Computed values

crystal & space group & case & theory & remark & result & experiment \\
\hline
YCuF₆ & R3̄ & neutral yttrium antisite on the copper site (YCu), simulation box of 32 atoms & HSE & - & calculated maximum bandgap in the neighbourhood of the Fermi energy 5.119 eV; calculated HOMO-LUMO energy gap ΔEHL 4.056 eV; net spin magnetization integrated over the cell 6 μB; highest spin magnetic moment among all atomic sites 1.341 μB & - \\
TiO2-II & Pbcn & Hf substituting for Ti, 1 in 16 & HSE12 & - & calculated maximum bandgap in the neighbourhood of the Fermi energy 4.829 eV; calculated HOMO-LUMO energy gap ΔEHL 4.829 eV & TiO2 (Pbcn): band gap 3.18 eV (powder, nanostructure, valence-loss EELS and UV-VIS diffuse reflectance) \\
Li₂BeSiSe₄ & I4̄ & zinc substituting for lithium (ZnLi) (site 1 of 2), x_Zn = 10% & r²SCAN & - & calculated maximum bandgap in the neighbourhood of the Fermi energy 3.092 eV; calculated HOMO-LUMO energy gap ΔEHL 0.000 eV & - \\
kesterite-type Cu₂ZnSnSe₄ & - & nickel substituting for tin (NiSn), 1 out of 5 & HSE & - & calculated maximum bandgap in the neighbourhood of the Fermi energy 0.333 eV; calculated HOMO-LUMO energy gap ΔEHL 0.000 eV; net spin magnetization integrated over the cell 2.002 μB; highest spin magnetic moment among all atomic sites 1.512 μB & undoped Cu2ZnSnSe4 (kesterite, I-4): band gap 1.0 eV (approximate value) \\
SnPtS₂Te₂ & Pm & selenium substituting for tellurium (SeTe) (next to 1 Pt and 2 Sn), x_Se = 12.5% & HSE12 & - & calculated maximum bandgap in the neighbourhood of the Fermi energy 0.979 eV; calculated HOMO-LUMO energy gap ΔEHL 0.979 eV & - \\
MnAt₂ & C2/m & neutral native manganese interstitial (Mnᵢ), simulation box of 36 atoms & HSE & - & calculated maximum bandgap in the neighbourhood of the Fermi energy 1.652 eV; net spin magnetization integrated over the cell 5 μB; highest spin magnetic moment among all atomic sites 4.553 μB & - \\
MgTe & R3̄m & neutral vacancy on the tellurium sublattice (VTe), simulation box of 28 atoms & DSH & - & calculated maximum bandgap in the neighbourhood of the Fermi energy 2.829 eV; calculated HOMO-LUMO energy gap ΔEHL 2.829 eV & undoped MgTe (phase not stated): band gap 3.49 eV \\
LaScTl₂Se₄ & P2/m & - & HSE & - & calculated maximum bandgap in the neighbourhood of the Fermi energy 1.510 eV; calculated HOMO-LUMO energy gap ΔEHL 1.510 eV & - \\
LiCa₂TcH₆ & Fm3̄m & - & GGA-PBEsol & - & calculated maximum bandgap in the neighbourhood of the Fermi energy 1.945 eV; calculated HOMO-LUMO energy gap ΔEHL 1.945 eV & - \\
kesterite-type Cu₂ZnGeS₄ & - & manganese substituting for zinc (MnZn), 1 out of 5 & r2SCAN+rVV10 & - & calculated maximum bandgap in the neighbourhood of the Fermi energy 0.975 eV; calculated HOMO-LUMO energy gap ΔEHL 0.975 eV & undoped Cu2ZnGeS4 (I-4): band gap 2.25 eV (single crystal, spectroscopic ellipsometry at room temperature) \\
KLiZnO₂ & C2/m & iron substituting for zinc (FeZn), 1 out of 6 & PBE0 & doubtful & calculated maximum bandgap in the neighbourhood of the Fermi energy 2.973 eV & - \\
ordered Mg₀.₂Cd₀.₈S₀.₆Se₀.₄ & P1 & neutral vacancy on the selenium sublattice (VSe) (next to 3 Cd and 1 Mg), simulation box of 30 atoms & HSE & - & calculated maximum bandgap in the neighbourhood of the Fermi energy 2.410 eV; calculated HOMO-LUMO energy gap ΔEHL 2.410 eV & - \\